Simulation summary

compound & space group & measured & theory & volume [Å³/atom] \\
\hline
strontium iron oxide (Sr$_3$Fe$_2$O$_8$) & R-3m & - & r²SCAN & 13.6 \\
lanthanum chromium triantimonide (LaCrSb$_3$) & Pbcm & - & r2SCAN+rVV10 & 25.9 \\
Ba2CaB6O12 & R-3m & Ba2CaB6O12 (R-3): volume = 12.48 Å³/atom (diffraction) & r²SCAN & 11.1 \\
Li-Mn-Sn compound Li$_2$MnSn & F-43m & - & r²SCAN & 17.6 \\
Ni-Ga compound Ni$_9$Ga & Amm2 & - & GGA-PBE & 11.2 \\
lanthanum metaborate (LaB$_3$O$_6$) & P1 & LaB3O6 (C2/c): volume = 10.60 Å³/atom (diffraction) & r²SCAN & 10.5 \\
vanadium dioxide (VO$_2$) & Imma & VO2 (P21/c): volume = 9.79 Å³/atom (diffraction) & r2SCAN+U & 11.0 \\
AcBr$_2$I & P2$_1$/m & - & rev-vdW-DF2 & 35.4 \\
matlockite-type yttrium oxychloride & - & volume = 16.75 Å³/atom (diffraction) & r²SCAN & 16.9 \\
Pb2GaOsO6 & C2/m & - & r²SCAN & 12.2 \\
potassium technetium copper hydride (KTcCuH$_9$) & P-6m2 & - & r²SCAN & 9.2 \\
Ag2VO4 & C2/m & - & r²SCAN & 13.6 \\
lanthanum molybdenum oxide (La$_2$MoO$_6$) & P31m & La2MoO6 (I-42m): volume = 14.85 Å³/atom (diffraction) & r²SCAN & 17.2 \\
HIO & Pnma & - & r2SCAN+D4 & 21.5 \\
cesium silver sulfide (CsAgS) & P2$_1$3 & - & r²SCAN & 29.3 \\
LaY2GaO6 & P21 & - & r²SCAN & 13.0 \\
ordered K$_{0.2}$Na$_{0.8}$Cl & I4/mmm & - & r2SCAN+rVV10 & 23.7 \\
lithium orthosilicate (Li$_4$SiO$_4$) & Cmcm & - & GGA-PBE & 9.2 \\
AsCaNaO$_4$ & Pnma & volume = 14.32 Å³/atom (173 K, diffraction) & r²SCAN & 14.2 \\
cesium heptafluorotungstate(VI) (CsWF$_7$) & R3m & - & GGA-PBE & 28.2 \\
Th3P4-type La$_3$Te$_4$ & - & volume = 31.88 Å³/atom (diffraction) & r2SCAN+rVV10 & 32.2 \\
CaMg3SiN4 & I41/a & volume = 12.18 Å³/atom (293 K, diffraction) & r²SCAN & 12.1 \\
sodium uranium antimonide (Na$_3$U$_2$Sb$_4$) & P6$_3$/mcm & - & GGA-PBE & 26.6 \\
PtSiSb & P213 & PtSiSb (Pbca): volume = 18.99 Å³/atom (diffraction) & r²SCAN & 19.7 \\